{"compound": "NaZr₂BiTe₂", "space_group": "R3̄m", "system": "at 1.5 GPa", "method": "rMS-RPBEl", "volume [A^3/atom]": 27.6}
{"compound": "CsCdP", "space_group": "P63/mmc", "method": "PBEsol+D3(BJ)", "volume [A^3/atom]": 30.1}
{"compound": "CaZrSb₂", "space_group": "Cm", "method": "PET-MAD-S 1.6 (machine-learned potential)", "volume [A^3/atom]": 28.7}
{"compound": "RbHgBiF₆", "space_group": "P312", "method": "mBEEF", "volume [A^3/atom]": 21.0}
{"compound": "rock-salt indium arsenide", "method": "LDA", "volume [A^3/atom]": 22.0, "expt.": "InAs (F-43m): volume 27.79 Å³/atom (diffraction)"}
{"compound": "fcc zirconium", "method": "r2SCAN", "volume [A^3/atom]": 23.3, "expt.": "Zr (Im-3m): volume 23.72 Å³/atom (diffraction)"}
{"compound": "NbSe2Br2", "space_group": "C2/m", "method": "r²SCAN+D3(BJ)-ATM+SOC", "volume [A^3/atom]": 26.0, "expt.": "volume 25.58 Å³/atom (293 K, diffraction)"}
{"compound": "tetragonal SrC2", "space_group": "I4/mmm", "system": "-0.5% biaxial strain in the (100) plane", "method": "r2SCAN", "volume [A^3/atom]": 19.0, "expt.": "unstrained SrC2 (I4/mmm): volume 19.09 Å³/atom (diffraction)"}
{"compound": "Ag₈Al", "space_group": "I4/mmm", "method": "HISS", "volume [A^3/atom]": 17.4}
{"compound": "Sn₂PbSi₅", "space_group": "P4̄2m", "system": "-1.5% [001] uniaxial strain", "method": "PBEsol", "volume [A^3/atom]": 25.4}
{"compound": "In2Ga3P3As2", "space_group": "R3m", "method": "HSE06", "volume [A^3/atom]": 23.5}
{"compound": "CdHg₂Be₂Te₅", "space_group": "R3m", "method": "PET-OMAD-S (machine-learned potential)", "volume [A^3/atom]": 29.3}
{"compound": "YFe₂Ga₂C", "space_group": "P4/mmm", "system": "+1.5% biaxial strain parallel to (001)", "method": "PET-OMat-S (machine-learned potential)", "volume [A^3/atom]": 13.9}
{"compound": "TiNbWN₃", "space_group": "P6̄", "method": "r²SCAN+SOC", "volume [A^3/atom]": 10.2}
{"compound": "CZTSe (Cu₂ZnSnSe₄)", "space_group": "I4̄2m", "system": "+1% biaxial strain parallel to (110)", "method": "PBEsol", "volume [A^3/atom]": 22.9, "expt.": "unstrained Cu2ZnSnSe4 (I-42m): volume 22.93 Å³/atom (diffraction)"}
{"compound": "MgCd₂Zn₂O₅", "space_group": "R3m", "system": "+1% biaxial strain parallel to (101̄0)", "method": "r²SCAN+rVV10", "volume [A^3/atom]": 13.4}